DFT results

Bi4S3Te3 in Cm, neutral Te-on-Bi antisite (site 3 of 4), 30-atom cell, from the pure elements by PBEsol+D3(BJ) (remark: doubtful: it includes the strain energy of another functional's geometry) → energy of formation 1.81 eV
Zn5SSe2Te2 in Cm, (010) surface, 8.2 Å film by r2SCAN meta-GGA → computed energy band gap 2.40 eV
Fe3PtNi2 intermetallic in Pmma, (100) surface plane, 5.5 Å thick film by r2SCAN meta-GGA (remark: doubtful: it includes the strain energy of another functional's geometry) → γ_surf 2.39 J m-2
W2PtPd3 intermetallic, film with its surfaces parallel to the (110) planes, thickness t ≈ 9 Å (ordered-cell indices), Ni substitution at the outermost Pd sites by HSE06 hybrid DFT → electron work function 5.08 eV
HfAu5 intermetallic in Cmmm, (010) surface plane, 18.1 Å thick film by vdW-DF-C09 (remark: doubtful: it includes the strain energy of another functional's geometry) → γ_surf 1.57 J m-2
potassium tantalum oxide KTaO3 in R-3 by HISS → computed direct band gap 7.185 eV [measured: KTaO3 (Pm-3m): smallest direct gap = 4.15 eV (295 K, spectroscopic ellipsometry)]
Ta2RuCo5 intermetallic in Cmmm, silver substitutional on ruthenium, substituted fraction x = 1/4 by r2SCAN+rVV10 → density of states within about 0.4 eV of the Fermi energy 0.883 states/eV per atom
indium gallium aluminum phosphide In2Ga2Al3P7 in R3m, neutral indium vacancy (site 1 of 2), supercell size: 42 atoms by r2SCAN meta-GGA (remark: doubtful: the moment doesn't fit the electron count, so bands are partly filled on this k-mesh) → total magnetic moment per cell 1.222 μB, largest local magnetic moment (spin contribution) 0.469 μB
lithium strontium phosphide LiSrP in P4/nmm by mBEEF → computed widest gap in the density of states around E_F 1.485 eV, computed HOMO-LUMO energy gap ΔE_HL 1.485 eV
Nb5Ru intermetallic in P4/mmm, neutral niobium vacancy (site 3 of 3), 24-atom supercell, Nb-rich conditions by DFT (PBEsol) → energy of formation 3.24 eV
Zr6Si2O15F in P1, dopants on nearby sites by optB88-vdW (remark: doubtful: it includes the strain energy of another functional's geometry) → defect–defect interaction energy (negative if attractive) 0.282 eV
Ru in R-3m by OFR2 → mean atomic volume 13.4 Å³/atom [measured: Ru (P63/mmc): volume = 13.55 Å³/atom (diffraction)]
LaCu3Ga4 intermetallic in P4/mmm, neutral copper vacancy (5-fold site), 32-atom cell, μ_i = μ_i(pure element) by PET-MAD-S 1.6 (machine-learned potential) → energy of formation 0.66 eV
tin germanide SnGe2 in Cmcm, (110) surface plane, 8.2 Å slab, dangling bonds saturated with H by r2SCAN meta-GGA → VBM depth below vacuum 4.76 eV
Sc4AsSe4(001) surface in I4/m, 10.8 Å thick film by BEEF-vdW (remark: doubtful: it includes the strain energy of another functional's geometry) → γ_surf 0.39 J m-2
calcium silver bismuth antimonide Ca4Ag4BiSb3 in Pm by DFT (PBEsol) → mean atomic volume 24.4 Å³/atom
Sr2Pt4Ga3Bi intermetallic in C222, neutral bismuth-on-gallium antisite defect (5-fold site), supercell size: 30 atoms by r2SCAN meta-GGA → average outward relaxation of the first-neighbor shell around the defect 0.251 angstrom, largest displacement magnitude among host-lattice atoms 0.323 angstrom
Ba2OFAt in C2/m by optB86b-vdW → computed widest gap in the density of states around E_F 2.824 eV, computed HOMO-LUMO energy gap ΔE_HL 2.824 eV
BaMnP2S8(11-20) surface in P-3, 8.7 Å thick film by PBEsol+U (remark: doubtful) → magnetic moment per atom 0.31 μ_B/atom
ordered Sr2Si0.5Ge0.5O4 in F222 by MACE-MPA-0 (machine-learned potential) → mean atomic volume 16.2 Å³/atom
Hf2Zn2Ga intermetallic in P4/mbm, (100) surface plane, 12.8 Å thick film by DFT-LDA → electron work function 3.48 eV
Ga4AlAs2Sb3 in Cm, neutral Sb vacancy (next to 4 Ga), 30-atom cell, from the pure elements by PET-MAD-S 1.6 (machine-learned potential) → energy of formation 3.12 eV
Ca5Ag intermetallic in C2/m by optB88-vdW → density of states within about 0.4 eV of the Fermi energy 1.067 states/eV per atom
Ti3Fe2Pd in P4/mmm, (110) surface, 4.1 Å film by DFT (PBEsol) → γ_surf 2.25 J m-2